First-principles data

compound & symmetry & case & functional & remark & result & expt. \\
\hline
MoHfTaC$_{3}$ & #44 & - & DFT-PBEsol & - & compression modulus 315 GPa & - \\
disilver trioxide (Ag$_{2}$O$_{3}$) & #43 & [001] axis strained uniaxially by +1.5% & DFT-PBEsol & - & mean atomic volume 12.5 Å^3/atom & unstrained Ag2O3 (Fdd2): volume = 12.36 Å³/atom (diffraction) \\
VCrB & #46 & - & rMS-RPBEl & doubtful: the cell and its end members may not have kept one structure & mixing energy relative to Cr$_{2}$B and V$_{2}$B in the I4/mcm structure -12.14 meV/atom & - \\
PtSiS & #29 & under 10 GPa & hybrid DFT (HSE06) & - & calculated minimum direct band gap 2.612 eV & - \\
Rb$_{2}$TlNO$_{4}$ & #44 & - & mBEEF & - & mean atomic volume 18.5 Å^3/atom & - \\
BaGeS$_{2}$ & #6 & - & GLLB-SC & - & effective mass of electrons 0.68 m_0 & - \\
InGeTe & R-3m & on the lattice of InSnTe & rVV10 & - & calculated energy gap 0.00 eV & - \\
KCuTe & #187 & - & DFT-PBEsol & - & E$_{form}$ -0.55 eV per atom & - \\